Computed values

formula  symmetry  case  observed  method  remark  highest-frequency Γ mode without LO–TO splitting [cm-1]
CsAuF6  R-3m  -0.5% biaxial strain in the (0001) plane  unstrained CsAuF6 (R-3): highest zone-centre phonon = 640 cm⁻¹ (powder, infrared absorption)  DFT-HSE06  without LO-TO splitting  642
strontium aluminosilicate (SrAl2Si2O8)  P-3  -  -  DFT-PBEsol  without LO-TO splitting  1156
Ru-Ni-Ag compound RuNi2Ag  R-3m  -  -  DFT-r2SCAN  without LO-TO splitting  257
tetragonal platinum monosulfide  -  +2.25% [110]/[001] shear strain  -  PET-MAD-S 1.6 (machine-learned potential)  without LO-TO splitting  477
Ag-Cu compound AgCu  Pm-3m  -  -  HISS  without LO-TO splitting  181
Ba2N2Te  C2/m  -  -  WC  without LO-TO splitting  1506
SbTeCl  C2/m  on the lattice of SbSeCl  -  rVV10  without LO-TO splitting  185
BeZn3Te4 (beryllium zinc telluride)  P-43m  -  -  PBEsol+D3(BJ)  without LO-TO splitting  453
Fe-Pt compound Fe5Pt  Cmmm  -  -  DFT-r2SCAN  without LO-TO splitting  297
cadmium diphosphide (CdP2)  P63/mmc  -  CdP2 (P43212): highest zone-centre phonon = 465.7 cm⁻¹ (single crystal, infrared reflectance)  DFT (LDA)  doubtful: it relaxed to a cell whose proportions differ from the given one's by over 8%; without LO-TO splitting  507
Ca5OSe4  I-4m2  on the lattice of Cd5OSe4  -  DFT-PBEsol  without LO-TO splitting  526
Sr2CaBN3  P4/mmm  -  -  DFT-r2SCAN  without LO-TO splitting  1709
3R-molybdenum(IV) sulfide  -  [11-20] axis strained uniaxially by +1.5%  unstrained MoS2 (P63/mmc): highest zone-centre phonon = 470 cm⁻¹ (300 K, infrared reflectivity)  GFN1-xTB (tight binding)  doubtful: it relaxed to a cell whose proportions differ from the given one's by over 8%; without LO-TO splitting  400
SrMgPtGe2  I-4m2  +2.25% biaxial strain in the (001) plane, other dimensions held  -  DFT-r2SCAN  without LO-TO splitting  276
Nb3WB4 (niobium tungsten boride)  Cm  -  -  PET-OMat-S (machine-learned potential)  without LO-TO splitting  621
tin(IV) sulfide (SnS2)  Pna21  -  SnS2 (P-3m1): highest zone-centre phonon = 339 cm⁻¹ (single crystal, room-temperature far-infrared reflectivity)  DFT-PBEsol  without LO-TO splitting  360
Hg5S2Se2Te  R3m  -  -  DFT-r2SCAN  without LO-TO splitting  256
KLiCu2Br4 (potassium lithium copper bromide)  I222  -  -  DFT-r2SCAN  without LO-TO splitting  303
rhombohedral double perovskite BiBa2SbO6  -  -2% biaxial strain parallel to (0001)  -  DFT-r2SCAN  without LO-TO splitting  711
Y-Pt-Au compound Y2PtAu  P4/mmm  -  -  PET-OMat-S (machine-learned potential)  without LO-TO splitting  180
Zn-Sn-Bi compound ZnSnBi2  I-42d  -  -  DFT-r2SCAN  without LO-TO splitting  170
CsKNaAs  P-3m1  -  -  DFT-r2SCAN  without LO-TO splitting  156
CsRb5Au2Br4  C2/m  -1% biaxial strain in the (001) plane  -  r2SCAN+D4  without LO-TO splitting  94
MgSc2N (magnesium scandium nitride)  R-3m  -  -  DFT-r2SCAN  without LO-TO splitting  459